SrLi₂Se₂ (space group P-3m1, no. 164) / HSE / calculated band gap 3.81 eV
VGa₃O₇ (space group R3m, no. 160) / HSE / calculated band gap 5.16 eV
RhSiS₃ (space group R-3, no. 148) / HSE / calculated band gap 1.71 eV
TiZr₃Mg₂C₂ (space group P3m1, no. 156) / r²SCAN / calculated band gap 0.00 eV
Li2Pb5Cl12 (space group C2/m) / HSE / calculated band gap 3.86 eV
Cd₃O₂S (space group Cmc2₁, no. 36) / HSE / calculated band gap 1.46 eV
Sc₇Y₈SbO₂₄ (space group P1, no. 1), spin polarization neglected / r2SCAN0 / calculated band gap 4.77 eV
Al₂GaTe₃ (space group C2/m, no. 12) / HSE / calculated band gap 2.17 eV
1T-chromium diselenide, spin polarization neglected / r2SCAN+rVV10 / calculated band gap 0.00 eV [expt.: CrSe2 (1H (trigonal prismatic) monolayer, P63/mmc): band gap = 0.75 eV (monolayer, film, nanostructure, scanning tunneling spectroscopy)]
ZnSrAsF (space group P4/nmm, no. 129) / DD-RSH-CAM with spin-orbit coupling / calculated band gap 1.85 eV
BiSb3Te6 (space group Cm) / HSE / calculated band gap 0.52 eV [expt.: BiSb3Te6 (alloy, R-3m): band gap = 0.17 eV (FTIR absorption edge)]
Ca₂SrO₃ (space group P-3m1, no. 164) / HSE / calculated band gap 4.99 eV
SnTe (space group Pnma), start: HSE06 / GW (G0W0@HSE06) / calculated band gap 0.42 eV [expt.: SnTe (phase not stated): band gap = 0.3 eV (8e+20 carriers per cm³, 4.2 K, p-type, tunnelling)]
Sr2Sn (space group Pnma) / HSE / calculated band gap 0.53 eV
AlCd₂CuS₄ (space group Cm, no. 8) / HSE / calculated band gap 1.67 eV
SbSiTe₃ (space group R-3, no. 148) / QSGW / calculated band gap 0.84 eV [expt.: band gap = 0.6 eV (powder, optical absorption edge)]
Sb₃AsTe₆ (space group Pmc2₁, no. 26) / HSE / calculated band gap 0.64 eV
CaYO₄B (space group Pnma, no. 62) / HSE / calculated band gap 6.11 eV
Y6ZnGe2S14 (space group P3) / HSE / calculated band gap 3.04 eV
Ag₃K₃As₂ (space group R-3m, no. 166) / DD-RSH-CAM with spin-orbit coupling / calculated band gap 1.97 eV
GaCd₂CuS₄ (space group Cm, no. 8) / HSE / calculated band gap 1.27 eV
Cu₂SrGeS₄ (space group I-42m, no. 121) / HSE / calculated band gap 1.97 eV [expt.: Cu2SrGeS4 (trigonal): band gap = 2.8 eV]
2H delafossite silver aluminum oxide / r2SCANh / calculated band gap 2.71 eV [expt.: AgAlO2 (Pna21): optical gap = 2.8 eV (give or take 0.1, at an unstated temperature, by diffuse reflectance, on a powder)]
Fe5GaGe2 (space group I4/mmm) / r²SCAN / calculated band gap 0.00 eV